Computed values

[r2SCAN] BaAu2SnTe4 in I222: conduction-band effective mass = 0.32 m0
[r2SCAN] cubic lutetium dihydride: room-temperature resistivity = 13.7 uOhm cm; vs experiment: resistivity = 9.3 μΩ cm (cubic fluorite, 295 K, four-probe resistivity)